Calculated properties

GdCsGeSe4 (space group P212121)
functional: PBE+U
largest spin moment on one atom: 6.880 μB

Zr2CoLiF11 (space group C2/m)
functional: PBE+U
largest spin moment on one atom: 2.810 μB

LuGdO3 (space group P3m1), on the lattice of LaGdO3
functional: PBEsol
largest spin moment on one atom: 6.781 μB

O'3-sodium nickel dioxide
functional: HSE06
remark: not the ground state
largest spin moment on one atom: 0.930 μB
experiment: ordered moment = 1 μB (monoclinic Jahn-Teller distorted layered structure, powder, for Ni, neutron diffraction)

V2NbHfO8 (space group C2/m), on the lattice of HfNbIr2O8
functional: PBE
largest spin moment on one atom: 1.456 μB

NiCoMn2Sb2 (space group R3m)
functional: PW91
largest spin moment on one atom: 3.730 μB

InCo4Fe2Si (space group R-3m), +2% biaxial strain in the (0001) plane
functional: PBE
largest spin moment on one atom: 2.883 μB
energy relative to the unstrained cell: 8.486 meV/atom
mean in-plane stress, positive in tension: 6.106 GPa

copper chromium disulfide (space group R3m)
functional: revPBE
largest spin moment on one atom: 2.726 μB
experiment: ordered moment = 2.37 μB (for Cr, by neutron diffraction)

Cs2K4Mn2O5 (space group P42/mnm)
functional: PBE+U
largest spin moment on one atom: 4.400 μB

SnCoCuAg (space group F-43m), at 5 GPa
functional: WC
remark: doubtful
largest spin moment on one atom: 0.289 μB

NiCaSi2O6 clinopyroxene, +2% uniaxial strain along [001], other dimensions held
functional: PBE
largest spin moment on one atom: 1.626 μB
energy relative to the unstrained cell: 2.633 meV/atom
uniaxial stress, positive in tension: 4.122 GPa

Cu3Cr4O8 (space group P-1)
functional: r2SCAN
largest spin moment on one atom: 3.510 μB

Eu2Cu6Si5 (space group I4/mmm)
functional: PBE+U
largest spin moment on one atom: 6.660 μB

V2KRbF10 (space group Pmc21)
functional: PBE+U
largest spin moment on one atom: 0.990 μB

Cr3Zr4N7 (space group C2/m)
functional: HSE06
largest spin moment on one atom: 3.327 μB

Sn3Gd14As12 (space group R3)
functional: PBE+U
largest spin moment on one atom: 7.050 μB

vanadium(IV) sulfide (space group Pa-3), +1% biaxial strain in the (001) plane
functional: revPBE
largest spin moment on one atom: 1.608 μB

CrRuSr4O8 (space group Cmmm)
functional: PBE+U
largest spin moment on one atom: 2.800 μB

Mn2SbNbO7 (space group Ima2)
functional: r2SCAN
largest spin moment on one atom: 4.530 μB

Mn2YbSb2 (space group P-3m1)
functional: PBEsol
remark: 4f moments left out
largest spin moment on one atom: 3.652 μB
experiment: ordered moment = 3.6 μB (trigonal CaAl2Si2-type, for Mn, neutron diffraction)

Ni2FeAg3O6 (space group C2/m)
functional: r2SCAN
largest spin moment on one atom: 4.010 μB

strontium iron niobate (space group P4/mmm)
functional: HSE03
largest spin moment on one atom: 4.220 μB

SrMn2SbBi (space group P3m1)
functional: r2SCAN
largest spin moment on one atom: 4.008 μB

Fe2TiK9F18 (space group P-3m1)
functional: r2SCAN
largest spin moment on one atom: 4.030 μB

Bi2MnO6 (space group P42/mnm)
functional: r2SCAN
largest spin moment on one atom: 2.950 μB

VWSeTe3 (space group P3m1), on the lattice of WMoSeTe3
functional: rev-vdW-DF2
largest spin moment on one atom: 0.805 μB

ilmenite-type NiMnO3
functional: PBE
remark: not the ground state
largest spin moment on one atom: 2.902 μB
experiment: ordered moment = 2.2 μB (for Mn, neutron diffraction)

AlCrBr6, atomically thin sheet, on the lattice of CrFeBr6
functional: PBE
largest spin moment on one atom: 2.967 μB

Mn2LaNaO6 (space group P4/mmm), -1.6% uniaxial strain along [110]
functional: PBEsol
remark: not the ground state
largest spin moment on one atom: 2.620 μB
energy relative to the unstrained cell: 2.483 meV/atom
uniaxial stress, positive in tension: -4.434 GPa

VHgTl4O5 (space group Cmcm)
functional: PBE+U
largest spin moment on one atom: 0.940 μB

RuLaBa2O6 (space group R-3), at 5 GPa
functional: PBE
largest spin moment on one atom: 1.982 μB
experiment: RuLaBa2O6 (P-1) at ambient pressure: ordered moment = 1.96 μB (powder, for Ru, neutron diffraction)

HfVSe4 (space group Cmmm), +3% uniaxial strain along [100]
functional: HSE06
remark: doubtful: the run may have ended in a false, metastable or unconverged electronic or spin state
largest spin moment on one atom: 1.760 μB